Calculated properties

When ordered Ge$_{0.25}$Si$_{0.75}$ (#115) (under an applied pressure of 1 GPa) is calculated with revPBE0, the theoretical lowest direct bandgap is 1.914 eV.
In experiments on Mg0.5Zn0.5O (alloy, P63mc), the band gap is 4.5 eV (film). When ordered Mg$_{0.5}$Zn$_{0.5}$O (#141) (under biaxial strain of -2.25% in the (001) plane) is calculated with WC, the theoretical lowest direct bandgap is 3.152 eV.
We ran HSEsol on BaMgC$_2$O$_6$ (#148) (at the lattice parameters of SrMgC$_2$O$_6$) and found that its theoretical lowest direct bandgap is 6.208 eV.
When RuIn3 (P42/mnm) (+2.4% biaxial strain in the (110) plane) is calculated with DFT-LDA, the theoretical lowest direct bandgap is 0.346 eV.
We ran HSE06+D3(BJ) on BiAsSe$_3$ (#160) (under an applied pressure of 3 GPa) and found that its theoretical lowest direct bandgap is 0.388 eV.
We ran CAM-B3LYP on BaBeGeO$_4$ (#8) and found that its theoretical lowest direct bandgap is 8.966 eV.
We ran r2SCAN meta-GGA on Ag$_3$SnF$_7$ (#8) (under an applied pressure of 2 GPa) and found that its theoretical lowest direct bandgap is 1.312 eV.
Experimentally, unstrained TiO2 (anatase, I41/amd) has a smallest direct gap of 3.5 eV. We ran rev-vdW-DF2 on anatase (titanium(IV) oxide) (uniaxial strain ε = +1% along [110]) and found that its theoretical lowest direct bandgap is 2.340 eV.
Experimentally, unstrained LuPO4 (I41/amd) has an optical gap of 8.6 eV (host exciton creation energy). When zircon-type lutetium(III) phosphate (#141) (uniaxial [001] strain of +3%, laterally clamped) is calculated with r2SCAN+D4, the theoretical lowest direct bandgap is 6.608 eV.
When Mg2CdZn3O6 (P3m1) (-0.8% biaxial strain in the (10-10) plane) is calculated with DFT-LDA, the theoretical lowest direct bandgap is 1.378 eV.
We ran HSE06 hybrid DFT on Lu$_2$S$_2$Te (#164) and found that its theoretical lowest direct bandgap is 3.121 eV.
We ran HSE06 hybrid DFT on LiMgHgAs (#216) and found that its theoretical lowest direct bandgap is 0.225 eV.
When Cu$_2$ZrCl$_6$ (#148) is calculated with r2SCAN+D3(BJ), the theoretical lowest direct bandgap is 1.838 eV.
In the lab, ZnMoO4 (P2/c) shows an optical gap of 3.17 eV (at an unstated temperature, by optical absorption, on a powder of microcrystals). We ran DFT (PBEsol) on ZnMoO4 (P21/c) (-1% biaxial strain in the (001) plane) and found that its theoretical lowest direct bandgap is 4.220 eV.
We ran HSE06 hybrid DFT on ordered YSc$_{0.5}$Al$_{0.5}$N$_2$ (#47) and found that its theoretical lowest direct bandgap is 1.444 eV.
We ran HSE06 hybrid DFT on BaSrSc2S6 (Cm) and found that its theoretical lowest direct bandgap is 3.352 eV.
We ran LDA (VWN) on ordered Ge$_{0.5}$Si$_{2.5}$N$_4$ (#216) and found that its theoretical lowest direct bandgap is 3.481 eV.
When Sr$_2$NH (strontium nitride hydride) (#164) is calculated with r2SCAN meta-GGA, the theoretical lowest direct bandgap is 2.070 eV.
Experimentally, unstrained BeSe (zincblende, F-43m) has a smallest direct gap of 5.5 eV (direct gap at zone centre). We ran HSE06 hybrid DFT on zinc-blende BeSe (F-43m) (-0.8% biaxial strain in the (110) plane) and found that its theoretical lowest direct bandgap is 5.419 eV.
We ran TASK on ordered Cd$_{0.5}$Zn$_{0.5}$Se$_{0.25}$Te$_{0.75}$ (#25) and found that its theoretical lowest direct bandgap is 1.971 eV.
When Rb$_2$HgGeSe$_4$ (#121) is calculated with optB88-vdW, the theoretical lowest direct bandgap is 1.695 eV.
As measured, unstrained BaO (NaCl type, Fm-3m) has a smallest direct gap of 3.98 eV (single crystal, 2 K, direct gap at X point). When B8 baria (under biaxial strain of -1% in the (10-10) plane) is calculated with r2SCAN meta-GGA, the theoretical lowest direct bandgap is 2.891 eV.
We ran GW (G0W0 from HSE06) on Ge3Si (R3m) (-1% biaxial strain in the (0001) plane) and found that its theoretical lowest direct bandgap is 1.507 eV.
We ran HSE06 hybrid DFT on Cd4HgS5 (R3m) (at 8 GPa) and found that its theoretical lowest direct bandgap is 1.725 eV.